* O9 Te1 W2 in No. 65, [100]–[001] shear strain: +4.5%: DFT-LDA computed band gap 0.47 eV
* Mo1 S4 W1 in No. 51: HSE06 hybrid DFT computed band gap 1.35 eV [experiment: Mo1 S4 W1 (alloy, P63/mmc): band gap 1.4 eV (photoluminescence at ambient conditions)]
* Al1 Ga2 P3 in No. 156: GW (G0W0@PBE) computed band gap 2.21 eV
* Ge2 S2 Sc2 Te3 in No. 8: r2SCAN+rVV10 computed band gap 0.88 eV
* As2 Ga4 P1 Sb1 in No. 8: DFT (PBE) (remark: doubtful: so small a gap may close between the k-points) computed band gap 0.02 eV
* Bi1 Ga1 Ni2 in No. 26, under uniaxial strain of +2.4% in the [001] direction: DFT (PBEsol) computed band gap 0.00 eV
* WMoSe4 in Cc: GFN1-xTB (tight binding) (remark: doubtful: it relaxed to a cell whose proportions differ from the given one's by over 8%) computed band gap 1.25 eV [experiment: Mo0.5W0.5Se2 (monolayer, P63/mmc): optical gap 1.63 eV (monolayer, 12 K, photoluminescence)]
* Mg1 O4 Zn3 in No. 25: GW (G0W0@PBE) computed band gap 2.29 eV [experiment: Mg1 O4 Zn3 (alloy, P63mc): band gap 3.83 eV (film, optical absorption)]
* As2 In2 Sr1 in No. 194, under uniaxial strain of -2.4% in the [11-20] direction: r2SCAN meta-GGA computed band gap 0.18 eV
* zirconium germanate (ZrGeO4) in No. 119, under biaxial strain of +3% in the (110) plane: r2SCAN meta-GGA computed band gap 3.41 eV
* Al1 Ga1 O3 in No. 160, under biaxial strain of -0.8% in the (11-20) plane: DFT (PBEsol) computed band gap 3.00 eV [experiment: Al1 Ga1 O3 (alloy, R-3c): band gap 6.45 eV (film, XPS energy-loss onset)]
* Hf1 Pd1 S4 in No. 10: HSEsol computed band gap 0.55 eV
* Sc2CH2 in No. 119: HSE06 hybrid DFT computed band gap 1.57 eV
* GeHf2N4 in Pm: DFT (PBE) computed band gap 1.31 eV
* Ag2 Al1 Cu1 in No. 123, at 4 GPa: DFT (PBE) computed band gap 0.00 eV
* In1 N4 Sc2 Y1 in No. 119, under biaxial strain of +2% in the (001) plane: DFT-LDA computed band gap 0.66 eV